Within PBEsol, Al2O8PbSi2 (P-3) is found to have a calculated band gap of 4.2 eV.
Within PBEsol, Al3InN4 (Pm) (-2% (010) biaxial strain) is found to have a strain energy of 10.57 meV atom⁻¹ and an avg. in-plane stress (+ = tension) of -7.204 GPa.
Within r2SCAN, Ni6SnTa (P4/mmm) (+1% (110) biaxial strain) is found to have a softest optical mode frequency at q = 0 (negative if unstable) of 111.8 cm^-1.
Within PBEsol, CuInZr (F-43m) (remark: without LO-TO splitting) is found to have a highest Γ-point phonon frequency of 217 cm^-1.
AsAuSe (Cm) (using the AuAsTe cell parameters) was studied in MS2, where its D(E) averaged from about 0.2 eV below to about 0.2 eV above EF equals 0.243 states/eV per atom.
As4Ga4InP (Cm) was studied in PET-OMAD-S (machine-learned potential), where its V/N equals 23 Å^3/atom.
Within DSH, Hf2SSe5Sn (P3m1) is found to have a calculated lowest direct bandgap of 1.995 eV.
PV (P-6m2) was studied in MS2, where its D(E) averaged from about 0.2 eV below to about 0.2 eV above EF equals 0.295 states/eV per atom, its average electron speed at the Fermi level equals 2.725 10⁵ m/s and its energy per atom referenced to the NiAs-type structure equals 26.82 meV atom⁻¹.
Ba2GaSi (Amm2) was studied in vdW-DF2, where its V/N equals 36 Å^3/atom.
Within PBEsol, BaCu3O4 (Cmmm) is found to have an enthalpy of formation of -1.1 eV/atom.
Within rigid-ion Morse (force field), GeMg4O8Sn (F-43m) is found to have an incompressibility of 152 GPa.
LaNiO3 (Imma) was studied in SevenNet-0 (machine-learned potential), where its V/N equals 12 Å^3/atom. When LaNiO3 (R-3c) is measured, the volume is 11.25 Å³/atom (diffraction).
Mg5PbSe6 (C2/m) was studied in PBEsol, where its electron effective mass equals 0.39 mₑ.
PdTa2 (Fmmm) was studied in PET-OMat-S (machine-learned potential), where its Voigt–Reuss–Hill shear modulus equals 60.26 GPa, its E_VRH equals 163.3 GPa, its Voigt-Reuss-Hill Poisson ratio ν_VRH equals 0.355, its longitudinal sound velocity vl (polycrystalline) equals 4.202 km s⁻¹, its isotropic aggregate VS equals 1.993 km s⁻¹ and its Debye temperature derived from elastic moduli equals 259.2 K.
Ag2Cl6Zr (R-3) (-1% (0001) biaxial strain) was studied in r²SCAN+D3(BJ), where its strain energy equals 0.573 meV atom⁻¹ and its avg. in-plane stress (+ = tension) equals -0.384 GPa.
Ca3Ag2Si (P4/mmm) (on the lattice of Ca3Ag2Ga) was studied in r2SCAN, where its mean nearest-neighbour (NN) spacing equals 3.157 Å and its average nearest-neighbor distance at the 8-coordinate Si site equals 3.114 Å.
S3Sb2 (P-1) was studied in HSE06+D3(BJ), where its calculated band gap equals 2.4 eV. Experimentally, S3Sb2 (Pnma) has a band gap of 1.7 eV (0 K).
chalcopyrite AgTlSe2 (I-42d) (-2.25% biaxial strain in the (100) plane) was studied in PBEsol, where its V/N equals 28 Å^3/atom. As measured, unstrained AgTlSe2 (P-31m) has a volume of 28.01 Å³/atom (diffraction).
Within r2SCAN, AgAu2F6Na3 (C2/m) is found to have a static dielectric constant ε0 of 6.
Within rVV10, Fe2Ga2S5 (P-3m1) (remark: not the ground state) is found to have an enthalpy of formation of -0.5 eV/atom.
Within PBEsol+D3(BJ), chalcopyrite AgGaTe2 (strained +3.6% in shear between [100] and [001]) is found to have a calculated band gap of 0.4 eV. Measurements on unstrained AgGaTe2 (I-42d) find a band gap of 1.32 eV.
SSeSi (I212121) was studied in HSE06, where its calculated lowest direct bandgap equals 3.604 eV.
Ca2O3V (Immm) was studied in BLYP, where its net magnetic moment μ equals 0.0 μB per atom.
Ge2MoNi (P4mm) was studied in LDA, where its calculated band gap equals 0.0 eV.